Task: estimate the DFT-PBEsol result for GaGeSb (R-3m) (remark: without LO-TO splitting).
Answer: highest Γ-point phonon frequency 247 cm⁻¹

Task: estimate the r2SCAN+D3(BJ) result for rhombohedral BiAlO3 (R3c).
Answer: volume per atom 11.0 Å³/atom

Q: What does hybrid DFT (HSE06) give for SrSnO3 (Pm-3m) (at 10 GPa)?
A: The volume per atom is 12.7 Å³/atom.
When SrSnO3 (Pnma) at ambient pressure is measured, the volume is 13.07 Å³/atom (diffraction).

Task: estimate the hybrid DFT (HSE06) result for Cs2Rb2BeAsP (R3m) (+0.75% equibiaxial strain in (0001)).
Answer: theoretical min. direct gap 1.611 eV

Task: estimate the DFT (r2SCAN) result for LuNiAs (P63/mmc).
Answer: formation energy per atom -1.09 eV atom⁻¹

Q: What does DFT (r2SCAN) give for SrAl (P63/mmc)?
A: The a is 4.502 Å, the c-axis length is 16.96 Å, the volumetric mass density is 2.557 g/cc and the average nearest-neighbour interatomic distance is 3.030 Å.
Experiment gives SrAl (phase not stated) a density of 2.782 g/cm³ (X-ray density).

Task: estimate the r2SCAN+SOC result for ordered WTiS3.5Se0.5 (P3m1) (+1.5% equibiaxial strain in (0001)).
Answer: theoretical energy band gap 0.00 eV

Task: estimate the MACE-MPA-0+D3(BJ) (machine-learned potential) result for LaScCu2O4 (P-3m1).
Answer: lowest Γ-point phonon frequency excluding acoustic modes (imaginary reported as negative) 40.40 cm⁻¹

Q: What does DFT (r2SCAN) give for IrIn6 (P4/mmm) (-1.5% equibiaxial strain in (110)) (remark: without LO-TO splitting)?
A: The highest Γ-point phonon frequency is 164 cm⁻¹.

Task: estimate the HISS result for Hf3Al2B4 (R32) (+1.6% [1-100] uniaxial strain, lateral dimensions fixed).
Answer: electronic DOS in a window of about ±0.2 eV centered on the Fermi energy 0.108 states/eV per atom, energy relative to the unstrained structure 3.719 meV per atom and longitudinal stress in uniaxial tension (+) or compression (−) 6.039 GPa

Task: estimate the hybrid DFT (HSE06) result for ordered Cd0.5Zn0.5Te (Pmm2) (+1% equibiaxial strain in (001)).
Answer: theoretical min. direct gap 1.723 eV, energy relative to the unstrained structure 1.019 meV per atom and average in-plane stress (tensile positive) 0.506 GPa

Task: estimate the r2SCAN+D3(BJ) result for Cu2Bi2O2SSe (P4mm) (-2.4% uniaxial strain along [001]).
Answer: mean lateral strain ε_lat 0.718 %